Calculated properties

Formula; Space group; System; Functional; V/N [Å^3/atom]; experiment
GaP; -; -; vdW-DF-C09; 20.7; volume 20.24 Å³/atom (diffraction)
cubic FeSr₂TeO₆; Fm3̄m; -; PET-OMat-S (machine-learned potential); 13.2; -
cubic Ti; Fm3̄m; pressurized to 2 GPa; PBE; 17.1; Ti (P63/mmc) at ambient pressure: volume 17.66 Å³/atom (diffraction)
orthorhombic AlB₃Sb₄; Imm2; -; PBE+D3(BJ); 22.8; -
rhombohedral InAuO₂; R3̄m; -; r2SCAN+rVV10; 14.7; -
In8SeSTe6; Cmm2; at 1.5 GPa; r2SCAN+rVV10; 29.4; -
cubic FeSe; Fm3̄m; pressurized to 3 GPa; PBEsol; 15.3; FeSe (P4/nmm) at ambient pressure: volume 19.68 Å³/atom (293 K, diffraction)
corundum-type Ti₂O₃; -; +1% [112̄0] uniaxial strain; GFN1-xTB (tight binding); 9.5; unstrained Ti2O3 (R-3c): volume 10.53 Å³/atom (diffraction)
trigonal AlBP₂; P3̄m1; -; LDA; 14.4; -
B2 AuZn; Pm-3m; at 8 GPa; PET-OMat-S (machine-learned potential); 15.2; AuZn (Pm-3m) at ambient pressure: volume 15.48 Å³/atom (diffraction)
trigonal HfSSe; P3m1; (0001) biaxial strain, ε = -1.5%; rev-vdW-DF2; 23.0; -
tetragonal SnBaO₂S; P4/mmm; pressurized to 10 GPa; PBE; 16.9; -
orthorhombic LuLaO₃; -; -; PBEsol; 14.4; -
hexagonal GaAg₂; P6̄2m; -; LDA; 15.7; -
monoclinic LuScO₃; P2₁/m; -; r2SCAN; 12.0; -
HfMoN2; P-3m1; -; LDA; 10.5; -
triclinic Al₄PtCuCo₂; P1; -0.8% [001] uniaxial strain; PET-OMAD-S (machine-learned potential); 12.7; -
YIn3N4; Pm-3m; -; PBE; 13.6; -
tetragonal MgGeO₃; P4mm; pressurized to 1.5 GPa; revPBE+D3(BJ); 11.2; MgGeO3 (C2/c) at ambient pressure: volume 10.88 Å³/atom (293 K, diffraction)
Cd5Sn; R32; -; PBE; 24.2; -
orthorhombic ZrSrO₃; Pnma; -; PBE; 14.2; volume 13.79 Å³/atom (diffraction)
tetragonal GaCuS₂; P4/mmm; -; CHGNet 0.3.0 (machine-learned potential); 16.5; GaCuS2 (I-42d): volume 18.75 Å³/atom (diffraction)
Ge9Si7; Cm; -; AM05; 21.9; -
L12 Co₃Ta; Pm3̄m; (110) biaxial strain, ε = +1.5%; PBEsol; 11.9; unstrained Co3Ta (Pm-3m): volume 12.36 Å³/atom (diffraction)